Calculated properties

Q: What does PBE give for α-cobalt metal?
A: The minimum optical phonon frequency ω_min at the Γ point (imaginary modes negative) is 148.9 cm⁻¹.

Task: estimate the PBEsol result for N3 Ta1 Ti1 Zr1 (P3m1).
Answer: DOS within ~0.4 eV of EF 0.394 states/eV per atom

Q: What does SevenNet-0 (machine-learned potential) give for Ni1 Ru1 (R-3m) (-1% equibiaxial strain in (0001))?
A: The energy relative to the unstrained structure is 3.801 meV atom⁻¹ and the ⟨σ∥⟩ (tension positive) is -4.893 GPa.

Task: estimate the MACE-MPA-0 (machine-learned potential) result for Ga1 O3 Sc1 (P63/mmc) ([0001] axis strained uniaxially by -2%).
Answer: V/N 11.3 Å^3/atom

Q: What does PBE give for AgCuCl2 (R-3m)?
A: The V/N is 19.3 Å^3/atom.

Q: What does PET-OMat-S (machine-learned potential) give for Mg1 Pb1 Se1 Te1 (R3m)?
A: The E_f is -0.72 eV per atom.

Q: What does PBE give for ordered Hg0.5Mg0.5S (Cm)?
A: The electron effective mass m* is 0.14 m₀.

Task: estimate the PBE result for B1 Mo3 (Cmcm) (remark: without LO-TO splitting).
Answer: top zone-centre optical mode 571 cm⁻¹

Task: estimate the r2SCAN+D3(BJ) result for PbSiO3 (Pm-3m) (+4.5% shear strain between [001] and [110]).
Answer: theoretical minimum direct band gap 3.691 eV

Task: estimate the PBE+D3 result for In2GaAs3 (Cm).
Answer: theoretical energy band gap 0.00 eV

Task: estimate the EAM (force field) result for ordered W0.875Mo0.125 (P-4m2) ([001] axis strained uniaxially by +0.8%).
Answer: V/N 16.7 Å^3/atom

Q: What does r²SCAN give for ordered Ge0.5Si0.5O2 (P2) ([001] axis strained uniaxially by -1.5%)?
A: The V/N is 12.9 Å^3/atom.

Task: estimate the SevenNet-l3i5+D3(BJ) (machine-learned potential) result for ZrTiS4 (P-3m1).
Answer: single-crystal elastic constant C44 17.07 GPa and VRH Poisson's ratio 0.213

Task: estimate the PET-OMat-S (machine-learned potential) result for Pd1 Pt2 Te3 (Cmc21) (+2% equibiaxial strain in (001)).
Answer: V/N 22.8 Å^3/atom

Q: What does PBE+D3 give for Ba2AgSb (Fm-3m) (remark: doubtful; without LO-TO splitting)?
A: The top zone-centre optical mode is 109 cm⁻¹.

Task: estimate the PBEsol result for Ba1 O6 Ru2 Sr1 (Imm2) ([010] axis strained uniaxially by -1.5%).
Answer: longest O–X distance (X = first-shell neighbor) 1.997 angstrom and strain averaged over the two transverse directions 0.418 %

Q: What does PBEsol give for CuPt-ordered In0.5Ga0.5Sb (R3m) (at 1 GPa) (remark: without LO-TO splitting)?
A: The top zone-centre optical mode is 211 cm⁻¹.

Q: What does PET-OMAD-S (machine-learned potential) give for Cl3 Cs2 I3 Sn2 (P-4m2) (remark: without LO-TO splitting)?
A: The top zone-centre optical mode is 188 cm⁻¹.

Q: What does LDA give for GaP (gallium(III) phosphide) (P63/mmc)?
A: The V/N is 16.3 Å^3/atom.
When GaP (F-43m) is measured, the volume is 20.24 Å³/atom (diffraction).

Task: estimate the PBE result for Mo1 N4 Nb2 Zr1 (P2/m).
Answer: DOS within ~0.2 eV of EF 0.289 states/eV per atom

Task: estimate the MACE-MPA-0 (machine-learned potential) result for ordered WGe0.25Si1.75 (Pm) (+1.6% equibiaxial strain in (001)).
Answer: V/N 14.0 Å^3/atom

Task: estimate the SCAN result for orthorhombic nickel monogermanide.
Answer: theoretical energy band gap 0.00 eV

Task: estimate the PBEsol result for ordered Ga1.5Al0.5O3 (Cm) ([001] axis strained uniaxially by +0.75%).
Answer: harmonic mean of the directional hole effective masses 3.594 m₀

Task: estimate the PBE+D3(BJ) result for CdTeMoO6 (P-421m) (+1.2% biaxial strain in the (001) plane).
Answer: unit-cell parameter a 5.361 angstrom, c 9.000 angstrom, ρ 5.546 g cm⁻³, average distance from each atom to its closest neighbor 1.879 angstrom, minimum first-shell distance around Te 1.912 angstrom and longest Te–X distance (X = first-shell neighbor) 2.186 angstrom
When unstrained CdTeMoO6 (tetragonal, P-421m) is measured, the density is 5.682 g/cm³ (X-ray density from lattice parameters). When unstrained CdTeMoO6 (P-421m) is measured, a = 5.284, c = 9.059 Å (powder X-ray diffraction).